Simulation summary

## hafnium platinum selenide (HfPtSe4) (space group C2/m)
vdW-DF-cx results
near-Fermi-level density of states (DOS, window half-width ≈ 0.2 eV): 0.141 states/eV per atom

## Nb3WTi2C6 (space group P-3m1)
optB86b-vdW results
near-Fermi-level density of states (DOS, window half-width ≈ 0.4 eV): 0.363 states/eV per atom

## CdI2-type HfSe2, sheared by +2.25% between the [11-20] and [1-100] axes
HSE06+D3 results
calculated minimum direct band gap: 2.059 eV
strain energy E_s: 1.625 meV atom⁻¹
shear stress σ_s: 1.104 GPa
measured: unstrained HfSe2 (1T, P-3m1): smallest direct gap = 2.02 eV (reflectivity)

## Mg-Er-Ni compound MgErNi4 (space group F-43m)
PBEsol+SOC results
near-Fermi-level density of states (DOS, window half-width ≈ 0.2 eV): 1.862 states/eV per atom
maximum atom-resolved spin moment: 2.479 μ_B
largest single-atom μ_orb (magnitude): 3.427 μ_B

## AuVS2 (space group R-3m), at 20 GPa
HSE06 results
calculated bandgap: 0.00 eV

## BaPbHgO2I2 (space group Cm)
HSE06 results
volume: 28.4 Å^3/atom

## Pt4SiGe3 (space group Pm), +1% biaxial strain in the (100) plane
MACE-MPA-0 (machine-learned potential) results
volume: 16.5 Å^3/atom

## iron bismuth oxide (FeBi2O6) (space group Pnnm), 20 GPa
PBEsol results
near-Fermi-level density of states (DOS, window half-width ≈ 0.4 eV): 0.357 states/eV per atom
spin polarization near E_F: -26.65 %
maximum atom-resolved spin moment: 0.607 μ_B